Computed values

With PBEsol, we obtain for a sheet of Cr3CoS4Br4 (uniaxial ε = +1.2% along the shortest lattice translation) a computed electronic band gap of 0.0 eV.
Calculations on monoclinic In2GaN3 (#8) with PBE0@PBE yield a computed electronic band gap of 1.7 eV.
With SCAN, we obtain for tetragonal HfZr2NbO8 (#115) (uniaxial [100] strain of +3%) a computed electronic band gap of 0.0 eV.
Calculations on hexagonal Cs3AuS (#194) with HSE06@PBE yield a computed electronic band gap of 2.7 eV.
Calculations on YBiIn2O6 (P-3m1) (+4.5% biaxial strain in the (0001) plane, other dimensions held) with HSE06@PBE yield a computed electronic band gap of 2.4 eV.
Calculations on orthorhombic SrPbHf2O6 (#25) (at the lattice parameters of BaPbHf2O6) with PBE0@PBE yield a computed electronic band gap of 5.5 eV.
Calculations on Ta4OsFe2Ir (R-3m) (-1.2% uniaxial strain along [0001]) with PBEsol yield a computed electronic band gap of 0.0 eV.
Calculations on GeSi7 (Amm2) (+1% uniaxial strain along [001]) with HSE06 yield a computed electronic band gap of 1.1 eV.
Calculations on a sheet of MnI2 (+2% uniaxial strain along a shortest lattice vector) with HSE06 yield a computed electronic band gap of 3.5 eV.
Calculations on orthorhombic TiSi2O6 (#21) (under 2 GPa) with HSEsol yield a computed electronic band gap of 6.1 eV.
With TPSS, we obtain for rhombohedral ScIn2AlO6 (#146) (at the lattice parameters of ScGa2AlO6) a computed electronic band gap of 3.6 eV.
With HSE06@PBE, we obtain for antifluorite Li2Se (#225) a computed electronic band gap of 3.8 eV.
With GLLB-SC, we obtain for monoclinic ordered Ge1.5Si1.5N4 (#6) (uniaxial [100] strain of +1%, laterally clamped) a computed electronic band gap of 4.8 eV.
Calculations on a sheet of Ga2SeTe2 with revPBE yield a computed electronic band gap of 0.0 eV.
Calculations on cubic ordered CuBr0.75Cl0.25 (#221) with PBE yield a computed electronic band gap of 0.0 eV.
With HSE06@PBE, we obtain for wurtzite GaN (+3.6% biaxial strain parallel to (11-20), zero out-of-plane strain) a computed electronic band gap of 2.5 eV. Measurements on unstrained GaN (P63mc) find a band gap of 3.39 eV (300 K).
With GW (G0W0 from PBE), we obtain for tetragonal HgBr2 (#137) ((001) plane strained biaxially by -3%) a computed electronic band gap of 2.5 eV. In experiments on unstrained HgBr2 (Cmc21), the band gap is 3.6 eV.
With PBE, we obtain for orthorhombic GeSi2O6 (#21) (uniaxial [100] strain of +2%) a computed electronic band gap of 4.3 eV.
With PBE+D3(BJ), we obtain for trigonal InVS2Se2 (#156) a computed electronic band gap of 0.0 eV.
Calculations on NbSi2C3 (P3m1) (on the lattice of TiSi2C3) with PBEsol yield a computed electronic band gap of 0.0 eV.
With PBEsol, we obtain for CsCl-type CsBr a computed electronic band gap of 4.8 eV. Experimentally, it has a band gap of 7.3 eV (CsCl type, mostly low-temperature values).
Calculations on GaAl2As3 (P3m1) (-1.6% uniaxial strain along [1-100]) with HSE06@PBE yield a computed electronic band gap of 1.9 eV.
With PBE0@PBE, we obtain for MgZnO2 (R3m) a computed electronic band gap of 4.1 eV. In the lab, Mg0.5Zn0.5O (alloy) shows a band gap of 4.5 eV (film, metastable solid solution).
Calculations on c-ZrO2 (under 3 GPa) with r2SCAN yield a computed electronic band gap of 3.9 eV. In experiments on ZrO2 (cubic fluorite, Fm-3m) at ambient pressure, the band gap is 5.8 eV (indirect).
With PBE, we obtain for trigonal ordered Ga0.75Al0.25N (#156) (under 10 GPa) a computed electronic band gap of 2.4 eV. Experiment gives Ga0.75Al0.25N (alloy, P63mc) a band gap of 3.95 eV (film, 106 nm, 300 K, spectroscopic ellipsometry).
With HSE06@PBE, we obtain for LaZnPO (P4/nmm) (+1% biaxial strain in the (100) plane, other dimensions held) a computed electronic band gap of 1.5 eV. Measurements on unstrained LaZnPO (P4/nmm) find a band gap of 1.5 eV (approximate).
With AM05, we obtain for monoclinic ordered Sn0.5Si2Ge1.5C (#8) ((001) plane strained biaxially by +2%) a computed electronic band gap of 0.0 eV.
Calculations on rhombohedral InGa2Sb3 (#146) with r2SCANh yield a computed electronic band gap of 0.4 eV.
Calculations on trigonal ordered VW0.5Mo0.5Te4 (#156) ((0001) plane strained biaxially by +0.5%) with PBE yield a computed electronic band gap of 0.0 eV.
With PBEsol, we obtain for Sr2HfRuO6 (I4/m) (+2% biaxial strain in the (001) plane) a computed electronic band gap of 0.0 eV.
With PBE+D3(BJ), we obtain for trigonal ordered GaSe0.25S0.75 (#156) (under 4 GPa) a computed electronic band gap of 1.1 eV.
With PBE, we obtain for orthorhombic LiAgGeO3 (#25) a computed electronic band gap of 0.6 eV.